Computed values

- TaSiC2 (P3m1): PET-OMAD-S (machine-learned potential) minimum optical phonon frequency ω$_{min}$ at the Γ point (imaginary modes negative) 47.20 cm^-1
- Zr$_{2}$MoN$_{3}$ (P$\bar{3}$m1), +2% isotropic strain within the (0001) plane: PET-OMAD-S (machine-learned potential) energy relative to the unstrained structure 11.83 meV per atom, half-trace of the in-plane stress tensor (compression negative) 8.301 GPa
- Zn$_{2}$InGaO$_{5}$ (P6$_{3}$/mmc), +1.5% isotropic strain within the (0001) plane: DFT (PBEsol) (remark: doubtful) m$_{h}$* (harmonic average over directions) 2.818 m₀
- Mo4S4SeTe3 (P3m1): r²SCAN+rVV10 (remark: doubtful: the gap is so narrow that the bands may be crossed or inverted) calculated electronic band gap 0.14 eV
- MoSeTe, 2D sheet, +3.6% in-plane biaxial strain: Stillinger-Weber (force field) energy relative to the unstrained structure 30.25 meV per atom, average in-plane stress σ$_{2D}$ (+ tensile, − compressive) 3.643 N/m
- Sr$_{2}$PbO$_{4}$ (Pbam), uniaxial strain ∥ [100]: -0.75%: DFT (PBEsol) cell parameter a 6.104 Å, unit cell dimension b 10.13 Å, c-axis length 3.510 Å, crystallographic density D$_{x}$ 6.833 g/cm³, mean distance to the closest neighbouring atom 2.281 Å, min. Pb–1NN distance 2.129 Å; vs experimental value: Sr2PbO4 (orthorhombic Pbam): a = 6.159, b = 10.078, c = 3.502 Å (single crystal, single-crystal X-ray diffraction, on the paper's own axes)
- GeSi5N8 (Pm), -2.4% biaxial strain in the (100) plane: DFT (PBEsol) ε(0) 8.5
- B2 RuGa (Pm-3m): DFT (PBEsol) crystallographic density D$_{x}$ 10.61 g/cm³, mean distance to the closest neighbouring atom 2.590 Å, cell parameter a 2.990 Å, ⟨d$_{NN}$⟩ (Ga site, 8-fold coordination) 2.590 Å; vs experimental value: a = 3.01 Å (CsCl type)
- ZrNCl, sheet, +0.75% uniaxial strain in its plane, at right angles to a shortest lattice vector: PBE0@PBE ionisation energy 7.75 eV
- IrCuSbAs (P3m1): WC DOS within ~0.2 eV of E$_{F}$ 0.631 states/eV per atom, average electron speed at the Fermi level 5.260 10⁵ m/s
- CoGa$_{3}$ (P4$_{2}$/mnm), uniaxial strain ∥ [001]: -0.5%: r2SCAN meta-GGA calculated electronic band gap 0.00 eV; vs experimental value: unstrained CoGa3 (tetragonal, P42/mnm): band gap = 0 eV (a metal, no gap)
- GeSi$_{2}$ (Cm), uniaxial strain ∥ [010]: -0.8%: DFT (PBE) cell parameter a 10.93 Å, unit cell dimension b 3.897 Å, c-axis length 13.03 Å, crystallographic density D$_{x}$ 3.082 g/cm³, mean distance to the closest neighbouring atom 2.377 Å, min. Ge–1NN distance 2.403 Å
- TiVO4 (Cmmm), on the lattice of WVO4: vdW-DF2 total magnetic moment per atom 0.17 μ_B/atom
- Sr$_{2}$HfSnSe$_{6}$ (C2/m), under an applied pressure of 1.5 GPa: DFT (PBEsol) cell volume per atom 26.8 Å3/atom
- CuSe (Cmcm): SCAN (remark: doubtful: it includes the strain energy of another functional's geometry) E$_{form}$ -0.15 eV atom⁻¹; vs experimental value: formation enthalpy = -0.1907 eV/atom (β, 298 K)
- D022 TaAl3 (I4/mmm): DFT (PBE) minimum optical phonon frequency ω$_{min}$ at the Γ point (imaginary modes negative) 156.8 cm^-1
- Cs2AgNi3F12 (R-3m): PBE+U E$_{form}$ -2.25 eV atom⁻¹
- HgTiO$_{3}$ (R$\bar{3}$c), uniaxial strain ∥ [1$\bar{1}$00]: +2%: DFT (PBEsol) mean transverse normal strain -0.687 %
- Bi$_{3}$SbSe$_{3}$Te$_{3}$ (Cm): PBE0 calculated electronic band gap 0.95 eV
- TiSn$_{3}$S$_{4}$Se$_{4}$ (C2/m), uniaxial strain ∥ [001]: +2.4%: DFT (PBEsol) energy relative to the unstrained structure 2.422 meV per atom, σ (uniaxial, tension positive) 1.508 GPa
- Nb$_{3}$Zn (Pmm2): DFT (PBE) (remark: doubtful) average electron speed at the Fermi level 3.023 10⁵ m/s
- Mo$_{2}$ZrSi$_{2}$ (I4/mmm): SevenNet-l3i5 (machine-learned potential) second-order elastic constant C$_{44}$ 66.48 GPa, Poisson's ratio (Voigt–Reuss–Hill average) 0.366
- K$_{2}$TiWO$_{6}$ (P4/mmm): SevenNet-0 (machine-learned potential) (remark: without LO-TO splitting) top zone-centre optical mode 786 cm^-1
- Y$_{3}$InN$_{4}$ (R$\bar{3}$m): r2SCAN meta-GGA minimum optical phonon frequency ω$_{min}$ at the Γ point (imaginary modes negative) 86.84 cm^-1